Formula	Symmetry	Case	Method	Remark	Theoretical energy band gap [eV]	observed
MoOBr₂I₂	C2/m	+1.5% biaxial strain in (001), no Poisson relaxation	rVV10	-	0.0	-
Y₃Co₂Ga	P4/mmm	(001) biaxial strain, ε = -2.25%	HSE	-	0.0	-
Li2PbGeS4	I-42m	-	evGW@r²SCAN	doubtful: the result may have an error that comes from the set-up or the analysis	3.1	band gap = 2.41 eV (tetragonal)
delafossite copper indium oxide	R3̄m	[0001] axis strained by +1%, remaining dimensions unchanged	optB86b-vdW	-	0.3	-
InAl5N4As2	R3	-	evGW@r²SCAN	-	2.1	-
CrB-type CaSi	Cmcm	-2% uniaxial strain along [100]	HSE	-	0.0	-
Cu₂CrInO₄	C2/m	-	HSE	not the ground state	2.2	-
Fe4ZrSi3	P4/mmm	-	HSE	doubtful	0.6	-
Al4N3P	P-43m	at 8 GPa	DFT-LDA	-	0.0	-
HfZrSiP	R3m	-	HISS	-	0.0	-
Ag₂CdGeS₂Te₂	Fmm2	-	LAK	-	0.2	-
CsRbLi₂Te₂	P4mm	-	DD-RSH-CAM	-	3.6	-
Mg₃Zn₂O₅	C2/m	-	HSE	-	4.4	-
fluorite-type tin dioxide	-	-	DFT-LDA	-	0.4	SnO2 (P42/mnm): band gap = 3.6 eV (300 K, optical)
BaAgSnSb	Cmcm	-	DFT-LDA	-	0.0	-
YCuTeS	Cm	-	MS-PBEl	-	0.9	-